Computed values

Formula	Symmetry	System	Functional	Remark	Result	experiment
SnTe2	P-3m1	-	PBE+D3(BJ)	-	average volume per atom 30.3 Å³/atom	-
SnO2	I-4, tetragonal	-	MACE-MPA-0 (machine-learned potential)	-	average volume per atom 24.5 Å³/atom	SnO2 (P42/mnm): volume = 11.91 Å³/atom (diffraction)
HfMoN2	P-3m1, trigonal	-	r2SCAN meta-GGA	doubtful	average DOS within approximately ±0.2 eV of the Fermi level 0.418 states/eV per atom	-
merenskyite (PdTe2)	-	+2% biaxial (0001) strain at constant perpendicular cell length	MACE-MPA-0 (machine-learned potential)	without LO-TO splitting	highest phonon wavenumber at q = 0 (without LO–TO splitting) 149 cm⁻¹	-
PbMgSSe	P-6m2	-	rev-vdW-DF2	-	electron effective mass 0.40 mₑ	-
SnPbO3	Amm2, orthorhombic	biaxial ε∥ = -3.6%, (001) plane	DFT-LDA	-	mh* (harmonic average over directions) 0.662 mₑ; mean in-plane stress σ∥ (positive = tensile) -12.35 GPa	-
Ga6P5As	R3	-	GFN1-xTB (tight binding)	-	Hill-averaged shear modulus GH 37.62 GPa; Young's modulus (Voigt–Reuss–Hill average) 95.06 GPa; second-order elastic constant C11 121.7 GPa; second-order elastic constant C12 45.28 GPa; second-order elastic constant C13 31.63 GPa; second-order elastic constant C33 142.4 GPa	-
epsilon-TiH2	-	biaxial ε∥ = +1%, (110) plane	DFT (PBEsol)	-	lowest optical-branch frequency at the BZ center (negative for an imaginary mode) 1136 cm⁻¹	-
RuCo2NiSi8	Cm	-	MACE-MPA-0 (machine-learned potential)	-	Hill-averaged shear modulus GH 37.09 GPa; Young's modulus (Voigt–Reuss–Hill average) 103.8 GPa; VRH Poisson's ratio 0.399; longitudinal sound velocity vl (polycrystalline) 6.582 km/s; transverse elastic wave velocity in the polycrystal 2.695 km/s; Debye temperature ΘD from the average sound velocity 380.3 K	-
NiBrI	R3m, rhombohedral	biaxial ε∥ = +3%, (0001) plane	PBE+D3(BJ)	-	maximum local spin moment 1.269 μB; E_strain 12.88 meV per atom; mean in-plane stress σ∥ (positive = tensile) 2.641 GPa	-
Al3PAs2	P3m1, trigonal	biaxial ε∥ = -0.5%, (0001) plane	PET-MAD-S 1.6 (machine-learned potential)	-	average volume per atom 21.9 Å³/atom	-
CuBr2	C2/m, monoclinic	biaxial ε∥ = +1.6%, (001) plane	GFN1-xTB (tight binding)	doubtful: it relaxed to a cell whose proportions differ from the given one's by over 8%	average DOS within approximately ±0.2 eV of the Fermi level 1.055 states/eV per atom; mean magnitude of the group velocity on the Fermi surface 1.866 10⁵ m/s; E_strain 2.531 meV per atom; mean in-plane stress σ∥ (positive = tensile) 1.135 GPa	-